[r2SCAN] Mg2Ga2Se3S2 (P-3m1): ΔEf = -1.1 eV/atom
[r2SCAN] TiV2C2 (Immm), (103) surface: surface energy per unit area = 2.3 J/m2
[r2SCAN] Ho4BiS2 (Cmcm): theoretical density = 9.04 g cm⁻³, energy relative to the most stable decomposition products = 5 meV per atom, DOS at EF = 0.29 per eV per atom
[r²SCAN+rVV10] LaBi3Te6 (P2_1/m): theoretical density = 7.14 g cm⁻³, energy relative to the most stable decomposition products = 27 meV per atom, cohesive energy Ec = 3.34 eV/atom
[PBEsol] NbSiSb (P4/nmm): ΔEf = -0.5 eV/atom
[r2SCAN] MnRuAs2 (P21/m): maximum magnetic moment on an individual atom = 3.63 Bohr magnetons, net magnetization = 0.00 T, magnitude of the spin polarization at the Fermi level = 0.00 %, FM stabilisation energy against the most favourable competing order = -100 meV per magnetic atom
[r2SCAN] Sc2N (P-3m1): atomic volume = 16 Å³ per atom
[HSE06] Al4SnO7 (Pmn2_1): atomic volume = 14 Å³ per atom
[r²SCAN+U+rVV10] Sr2MgTeO6 (I4/m): atomic volume = 12 Å³ per atom
[r²SCAN+rVV10] RbNdTe2 (R-3m) (remark: 4f levels left out): theoretical energy band gap = 1.5 eV
[r2SCAN] Co3Pb5Ge (C2/m): maximum magnetic moment on an individual atom = 1.13 Bohr magnetons, net magnetization = 0.12 T, magnitude of the spin polarization at the Fermi level = 85 %, FM stabilisation energy against the most favourable competing order = 36 meV per magnetic atom
[r²SCAN+rVV10] Ag5Hg4P8Cl5 (C2/m): compression modulus = 63 GPa
[r2SCAN] Zr2Nb3Re (R-3m), (21-31) facet: work function φ = 3.4 eV
[HSE06 with spin-orbit coupling where it matters, over all directions] ZrOSe (P2_13): electron effective mass m* = 0.98 m_0
[r²SCAN+rVV10] La3Ni4Al7 (C2/m), (20-1) surface, no spin: work function φ = 3.7 eV
[HSE06] Y6Bi17NiO36 (P1): theoretical energy band gap = 1.8 eV
[HSE06] CdZn4Se5 (I-4): theoretical energy band gap = 2.2 eV [experiment: Cd0.2Zn0.8Se (alloy, zincblende, F-43m): band gap = 2.37 eV (film, 300 K, spectroscopic ellipsometry)]
[r²SCAN+rVV10] In2TeS2 (Cc), (010) facet: surface energy per unit area = 0.4 J/m2
[r2SCAN] Y3Mg2Pd3 (P6_3/mcm), (11-22) facet: work function φ = 3.3 eV
[G0W0 with spin-orbit coupling] ZnHfN2 (Pna21): theoretical energy band gap = 3.7 eV
[r²SCAN+rVV10] CsCu2NbTe4 (Pna21): elastic shear modulus = 12 GPa, Young's modulus = 31 GPa
[r2SCAN] Pd8Si2P (C2/m): ΔEf = -0.6 eV/atom
[r²SCAN+rVV10] LiCaSb (Pnma): atomic volume = 24 Å³ per atom
[r2SCAN] Y8MnNi8Bi7 (F-43m): ΔEf = -0.6 eV/atom